Calculated properties

Compound, Space group, observed, Theory, Volume [Å³ per atom]
TiTaN2, P4/mmm, -, DFT-r2SCAN, 10.1
CaYIr₃Zn, "R3m, #160", -, DFT-r2SCAN, 17.7
Bi2ZrTiO7, P41, -, HSEsol, 13.4
MnAg3, Cmmm, -, DFT-r2SCAN, 17.0
Ba4SrO5, I4/mmm, -, DFT-HSE06, 20.4
K₂NaWF₆, "Fm-3m, #225", -, r²SCAN+U, 15.4
KMgPO₄·H₂O, "Pc, #7", "KMgPH2O5 (Pmn21): volume = 10.95 Å³/atom (224 K, diffraction)", DFT-r2SCAN, 10.9
shandite-type Co₃InSnS₂, -, -, DFT-r2SCAN, 15.4
Bi₂FeCrO₆, "P2₁, #4", -, r²SCAN+U, 12.1
Ti₂W₇Sn, "P4/mmm, #123", -, DFT-r2SCAN, 16.3
cubic Laves phase GdAl₂, -, -, DFT-r2SCAN, 20.4
Cs2W6Br3Cl11, R3, -, DFT-r2SCAN, 30.7
ScInS₂, "R-3m, #166", -, DFT-r2SCAN, 22.7
Sr₂LaO₃, "P-3m1, #164", -, DFT-r2SCAN, 17.2
KYCu₂P₂, "P-3m1, #164", -, r²SCAN+rVV10, 19.8
2H-LiNbSe₂, "P6₃/mmc, #194", -, DFT-HSE06, 17.9
Sc₇InSn₄Se₁₆, "R3m, #160", -, r²SCAN+rVV10, 25.3
Cu₂GaAlSe₄, "I-4, #82", -, DFT-r2SCAN, 21.7
Al2O3, Pbam, Al2O3 (R-3c): volume = 8.47 Å³/atom (diffraction), DFT-r2SCAN, 12.0
BaGa2Si4, Fddd, -, DFT-r2SCAN, 22.3
GdIn₃O₆, "Ia-3, #206", -, DFT-r2SCAN, 13.8
ZnGeAsP, "Cc, #9", -, r²SCANh, 21.1
Sr₆NiIn₂, "P-62m, #189", -, DFT-PBEsol, 35.5
MgNb₂N₃, "P6₃/mmc, #194", -, DFT-r2SCAN, 10.5